DFT (PBEsol) run on anti-ReO3 Cu3N, +1.5% uniaxial strain along [111] (remark: without LO-TO splitting) finished: top zone-centre optical mode = 682 1/cm [measured: Cu3N (cubic anti-ReO3, Pm-3m): highest zone-centre phonon 629.1 cm⁻¹ (film, FTIR reflectivity and transmissivity)]
HISS run on LiY2AuO2Te2 (space group P-4m2), +0.8% uniaxial strain along [100] finished: theoretical smallest direct gap = 2.385 eV, strain-induced change in total energy = 0.489 meV per atom, σ_uniaxial (tensile > 0) = 0.990 GPa
MN15 run on Zn2MgSeTe2 (space group Imm2), +2.25% shear strain between [100] and [010] finished: theoretical smallest direct gap = 3.487 eV
MACE-MPA-0+D3(BJ) (machine-learned potential) run on HfZn2O4 (space group C2/m), +0.5% biaxial strain in the (010) plane (remark: without LO-TO splitting) finished: top zone-centre optical mode = 704 1/cm
DFT (PBEsol) run on Al5In (space group P4/mmm) finished: ρ × λ parallel to the c axis = 6.182 10⁻¹⁶ Ω m²
vdW-DF2 run on CoRu4Mo (space group R3), +1.6% biaxial strain in the (0001) plane, other dimensions held finished: density of states within about 0.2 eV of the Fermi energy = 1.262 states/eV per atom
PET-MAD-S 1.6 (machine-learned potential) run on MoNbCSn (space group P-3m1) finished: lowest optical phonon frequency at Γ (imaginary shown as negative) = 64.74 1/cm
HSE06 hybrid DFT run on orthorhombic LaGaO3 (space group Pnma) finished: maximum first-shell bond length around gallium = 1.986 Å